vdW-DF2 run on Li4Co7O16 (P21) finished: energy of formation = -1.51 eV per atom
PET-OMat-S (machine-learned potential) run on MnNi7 (P-6m2) finished: lowest optical phonon at the zone centre (negative if imaginary) = 138.8 cm⁻¹
r2SCAN run on Zn3N2 (P-3m1) finished: density of states within about 0.2 eV of the Fermi level = 0.026 states/eV per atom
PET-MAD-S 1.6+D3(BJ) (machine-learned potential) run on Fr4CuBr3 (Cmmm, No. 65) (remark: doubtful: it relaxed to a cell whose proportions differ from the given one's by over 8%) finished: volume = 47.6 Å³ per atom
SOGGA run on Cd2Zn3Se3Te2 (R3m, No. 160), 1.5 GPa finished: volume = 25.9 Å³ per atom
SevenNet-0 (machine-learned potential) run on Mg2Hg3Te5 (I-4m2), +1.6% biaxial strain in the (001) plane finished: energy relative to the unstrained cell = 1.772 meV/atom, mean in-plane stress, positive in tension = 0.482 GPa
WC run on NbMoRuCo (F-43m, No. 216) finished: density of states within about 0.2 eV of the Fermi level = 1.730 states/eV per atom, mean Fermi velocity = 1.935 10⁵ m/s, spin polarisation near the Fermi level = -24.37 %, largest spin moment on one atom = 0.905 μB
HSE06 run on hexagonal WC (P-6m2), -1.5% biaxial strain in the (11-20) plane finished: density of states within about 0.2 eV of the Fermi level = 0.095 states/eV per atom, energy relative to the unstrained cell = 14.84 meV/atom, mean in-plane stress, positive in tension = -15.61 GPa
r2SCAN run on chalcopyrite-type CuPN2, +0.8% (100) biaxial strain finished: mean electron mass = 0.41 electron masses
MACE-MPA-0 (machine-learned potential) run on MgZn5S3Te3 (P3m1, No. 156) finished: shear modulus (Hill average) = 12.57 GPa, Young's modulus (Hill average) = 34.43 GPa, elastic constant C11 = 63.03 GPa, elastic constant C12 = 37.48 GPa, elastic constant C13 = 25.44 GPa, elastic constant C33 = 95.20 GPa
GFN1-xTB (tight binding) run on pseudobrookite MgTi2O5, applied [010]–[100] shear of +3.6% finished: hole mass (harmonic mean over directions) = 0.764 m_e, energy relative to the unstrained cell = 2.588 meV/atom, shear stress = 2.316 GPa
PET-MAD-S 1.6 (machine-learned potential) run on Sr2IrPtGa4 (Amm2, No. 38) finished: shear modulus (Hill average) = 27.95 GPa, Young's modulus (Hill average) = 72.61 GPa, Poisson's ratio (Hill average) = 0.299, longitudinal speed of sound in a polycrystal = 3.480 km/s, transverse speed of sound in a polycrystal = 1.863 km/s, elastic Debye temperature = 222.1 K
LDA run on Hf6P3Se4S2 (C2/m, No. 12) finished: calculated band gap = 0.00 eV
GFN1-xTB (tight binding) run on W8Re (I4/mmm) finished: lowest optical phonon at the zone centre (negative if imaginary) = 75.59 cm⁻¹
PBEsol run on CaZn3O4 (P1), P1 order with 42% unlike pairs finished: volume = 13.0 Å³ per atom
GW (G₀W₀@r2SCAN) run on pyrite-type SnO2 (Pa-3), +3.38% shear strain between [110] and [001] finished: calculated smallest direct gap = 2.643 eV [expt.: unstrained SnO2 (P42/mnm): band gap 3.6 eV (300 K, optical)]